crystal	space group	system	theory	remark	result	experimental value
Ag2TeI4	I4/m, no. 87	(100) plane strained biaxially by -1.6%	HSE06	without LO-TO splitting	top zone-centre optical mode 133 cm-1	-
HfZrPtSe6	P3m1, no. 156	(0001) plane strained biaxially by +1%	r²SCAN+SOC	-	calculated minimum direct energy gap 0.900 eV	-
ZnSiN2	R3m, no. 160	-	HSE06+D3(BJ)	-	calculated band gap Eg 2.09 eV	-
NaYIn2Cl6	R3, no. 146	-	PBEsol	-	electron band mass 1.06 m_e	-
NaGaSTe	Cc, no. 9	-	PBEsol+D3(BJ)	-	mean atomic volume 25.7 Å^3/atom	-
La4Pt4SbAs3	Imm2, no. 44	-	r2SCAN	-	density of states N(E) averaged over approximately EF ± 0.4 eV 0.341 states/eV per atom	-
LiAuSi2	P-6m2, no. 187	-	PET-MAD-S 1.6 (machine-learned potential)	doubtful: the cell is unstable against strain in DFT	elastic constant C11 14.80 GPa; elastic constant C12 9.17 GPa; elastic constant C13 4.29 GPa; elastic constant C33 307.6 GPa; elastic constant C44 -70.36 GPa	-
pyrite-type MgO2	-	uniaxial strain ε = +1.5% along [001]	MACE-MPA-0 (machine-learned potential)	-	strain-induced change in total energy 1.010 meV/atom; σ_uniaxial (tensile > 0) 2.196 GPa	-
YHI2	P6_3/mmc, no. 194	-	optB88-vdW	-	elastic constant C33 36.63 GPa; elastic constant C44 8.33 GPa; Hill-averaged Poisson ratio 0.252	-
ZrTiMo2Si2	P4mm	-	HSE06	-	calculated band gap Eg 0.00 eV	-
Al2Si2S3O3	P1	-	HISS	-	polycrystalline transverse sound velocity 4.648 km s⁻¹; θD from elastic constants 635.6 K	-
TiHfSb	I4/mmm, no. 139	-	HSE03	-	lowest ω_opt(Γ) (< 0 if imaginary) 81.44 cm-1	-
MoPt2	Immm, no. 71	(100) plane strained biaxially by +0.8%	r2SCAN	-	cell parameter a 2.744 Å; b-axis lattice constant 3.987 Å; c-axis length 8.372 Å; crystal density 17.63 g cm⁻³; mean distance to the closest neighbouring atom 2.735 Å; smallest first-neighbour distance of molybdenum 2.744 Å	MoPt2 (Immm): a = 2.765, b = 3.938, c = 8.296 Å (diffraction, on the paper's own axes)
NaK3ZrSe4	P-43m, no. 215	-	PET-OMat-S+D3(BJ) (machine-learned potential)	-	bulk modulus B0 12 GPa	-
Hf2Sn2SeS	P4mm, no. 99	-	r2SCAN	-	ΔHf -0.80 eV per atom	-
LaAuSi	Pmma, no. 51	-	PET-OMAD-S (machine-learned potential)	-	polycrystalline shear modulus in the Voigt-Reuss-Hill approximation 33.95 GPa; Young's modulus (Voigt–Reuss–Hill average) 90.42 GPa; Hill-averaged Poisson ratio 0.332; longitudinal wave speed cL in a polycrystal 3.861 km s⁻¹; polycrystalline transverse sound velocity 1.939 km s⁻¹; θD from elastic constants 230.0 K	-